Calculated properties

Formula	Symmetry	System	Functional	Remark	Volume [A^3/atom]	expt.
SrCa2Cr3Ni3P6	F222	at 9 gigapascals	CHGNet 0.3.0 (machine-learned potential)	-	14.3	-
hafnium titanium palladium germanide HfTiPd2Ge4	P4mm	-	r2SCAN	-	16.4	-
Cu7PtAu	Imm2	+0.8% biaxial strain in the (100) plane	EAM (force field)	-	12.6	-
Y4CdAuZn2 intermetallic	Pmm2	-	PBEsol	-	22.7	-
Ti3Nb2C4	C2/m	-2.4% biaxial strain in the (010) plane	r2SCAN	-	11.3	-
Sc5Pt4In intermetallic	P4/mmm	-	MS-B86bl	-	18.8	-
magnesium nickel platinum sulfide Mg4NiPtS8	C2/m	-	r2SCAN	-	19.4	-
lanthanum lutetium copper oxide LaLuCu2O4	P-3m1	-	PBEsol	-	16.1	-
LaPd2Zn2 intermetallic	I4/mmm	-	r2SCAN	-	19.4	-
In5Ga3P4As4	Cm	+1.5% (010) biaxial strain	HSE06	-	25.5	-
SrCaIr3Rh	R-3m	R-3m order with 75% unlike pairs	r2SCAN	-	18.5	-
thulium lead boride Tm3PbB	Pm-3m	-	PBEsol	-	24.2	-
Ga2Al6N4Sb3As	Cm	+3% axial strain in the [010] direction	r2SCAN	-	18.6	-
Ba5Bi2OTe	P4/mmm	-	r2SCAN	-	39.5	-
CsMnC3N3	Fm-3m	-1.5% axial strain in the [111] direction	PET-OMat-S (machine-learned potential)	-	16.1	-
2H-YCuO2	-	+2.4% (10-10) biaxial strain	r2SCAN	-	15.8	-
Sr2FeNbO6	C2/m	-1.2% uniaxial strain along [010]	r2SCAN	not the ground state	12.4	-
lanthanum iron silicide LaFeSi	P4/nmm	-3% (100) biaxial strain	PBEsol	-	18.3	-
thortveitite-type In2Si2O7	-	-1.6% axial strain in the [001] direction	PBEsol	-	12.0	unstrained In2Si2O7 (C2/m): volume = 11.89 Å³/atom (300 K, diffraction)
Nb2RuIrO8	Imm2	-	r2SCAN	-	11.3	-
Rh3Ru5 intermetallic	P2/m	at 2 gigapascals	MACE-MPA-0 (machine-learned potential)	-	14.0	-
CsO2Cl	Cmcm	-1.5% biaxial strain in the (100) plane	PET-OMat-S (machine-learned potential)	-	24.4	-
CI4	Fdd2	-	rev-vdW-DF2	-	37.7	-
Cu3SbSe4	Fmm2	-	r2SCAN	-	22.6	Cu3SbSe4 (I-42m): volume = 22.59 Å³/atom (diffraction)
HgSnSTe	P2/m	-	PET-OMAD-S (machine-learned potential)	-	25.1	-
titanium tantalum antimonide Ti5TaSb2	P-4m2	-	r2SCAN	-	17.8	-
cadmium copper iodide CdCu2I4	I-42m	-	LDA	-	30.1	-
CrTeBr	R3m	-	rVV10	-	27.0	-
Cu4AgAl5 intermetallic	P4/mmm	-	SOGGA11	-	14.9	-
MgSc4Ir2 intermetallic	R-3m	-	rMS-RPBEl	-	20.1	-
W7O6F30	R-3	-	rVV10	-	14.0	-
Ag2ZnSiSe2Te2	C2	-	MACE-MPA-0 (machine-learned potential)	-	27.9	-